| crystal | space group | case | method | volume [Å³ per atom] | lab value |
|---|---|---|---|---|---|
| W2O5 | P2/m | - | r2SCAN+U | 13.4 | - |
| Mn2CoBe3 | P63/mmc | - | r2SCAN | 9.9 | - |
| R-diniobium pentoxide | C2/m, monoclinic | - | r2SCAN+rVV10 | 13.9 | volume 14.64 Å³/atom (diffraction) |
| Pt2Cu | P-3m1 | - | r2SCAN+rVV10 | 14.0 | - |
| Cs12Ag6BiTa5Te24 | F222, orthorhombic | - | r2SCAN+rVV10 | 40.2 | - |
| Ag2OsO6 | P4_2/mnm, tetragonal | - | PBEsol | 11.9 | - |
| Zr2In5Te2 | I4/mmm, tetragonal | spin-paired calculation | r2SCAN+rVV10 | 25.2 | - |
| LaThIrPt5Ga | Cm, monoclinic | - | r2SCAN | 18.9 | - |
| GeAs | R-3 | - | r2SCAN | 31.0 | - |
| MoO2 (molybdenum(IV) oxide) | I4/m, tetragonal | - | r2SCAN | 12.5 | MoO2 (P21/c): volume 10.83 Å³/atom (diffraction) |
| (NO2)PF6 | Cmmm, orthorhombic | - | HSE06+D3 | 12.4 | - |
| Hf2B2O7 | Pnma | - | r2SCAN | 9.7 | - |